Simulation summary

| formula | space group | system | experimental value | functional | remark | result |
|---|---|---|---|---|---|---|
| Pt-Ni-Co-Al compound Pt2Ni3CoAl6 | Amm2 | - | - | PET-OMat-S (machine-learned potential) | - | heat of formation -0.73 eV atom⁻¹ |
| As2BaCdMnO2Zn2 | I4mm | - | - | DFT-r2SCAN | - | total magnetic moment per atom 0.52 μB per atom |
| CCePRu2 | Cmcm | +0.75% (001) biaxial strain | - | DFT-r2SCAN | - | ΔE vs. the undeformed cell 1.710 meV atom⁻¹; half-trace of the in-plane stress tensor (compression negative) 2.531 GPa |
| Cl2OSe | Pca21 | - | - | HSE06+D3 | - | calculated band gap 4.67 eV |
| SrGeF6 | Fm-3m | - | - | SCAN | - | mean atomic volume 18.6 Å^3/atom |
| Ru-Cu compound Ru2Cu7 | Immm | - | - | DFT-r2SCAN | - | bulk modulus 189 GPa |
| SeTe7Zn8 | Pmm2 | [100]–[001] shear strain: +1.2% | - | DFT-r2SCAN | - | strong-absorption edge at α = 10 × 10⁴ cm⁻¹ 2.829 eV; reflectivity R(λ = 589 nm) 26.78 %; real refractive index (589 nm) 3.139; real refractive index (193 nm) 1.760 |
| CaCu2SiTe4 | I-42m | - | - | DFT-r2SCAN | - | mh* (harmonic average over directions) 0.520 m_e |
| Ba-Cd-In compound Ba2CdIn7 | P-4m2 | - | - | MS0 | doubtful | D(E) averaged from about 0.2 eV below to about 0.2 eV above EF 0.334 states/eV per atom |
| Ta-Ti-Fe compound TaTi5Fe2 | P-4m2 | - | - | DFT-PBEsol | doubtful: the cell is unstable against strain in DFT | elastic tensor component C11 164.6 GPa; elastic tensor component C12 182.8 GPa; elastic tensor component C13 137.6 GPa; elastic tensor component C33 217.2 GPa; elastic tensor component C44 -54.97 GPa |
| Au5NiSb | P4/mmm | - | - | vdW-DF3-opt1 | - | mean atomic volume 18.4 Å^3/atom |
| tungsten molybdenum nitride W3MoN4 | Cm | - | - | BLYP | - | D(E) averaged from about 0.4 eV below to about 0.4 eV above EF 0.552 states/eV per atom |
| hexagonal triberyllium dinitride | - | +3% (0001) biaxial strain | Be3N2 (Ia-3): band gap = 3.8 eV (film, ellipsometry) | rMS-RPBEl | - | calculated smallest valence-to-conduction band gap at the same k-point 4.748 eV |
| CrRuP | Pnma | at 7.5 GPa | - | rSCAN | - | calculated smallest valence-to-conduction band gap at the same k-point 0.277 eV |
| Ta-Nb-Mn-Mo compound Ta8Nb2MnMo | I4/mmm | - | - | SevenNet-0 (machine-learned potential) | - | heat of formation -0.07 eV atom⁻¹ |
| Hf4SnBN4 | I4/m | - | - | vdW-DF2 | - | mean atomic volume 13.7 Å^3/atom |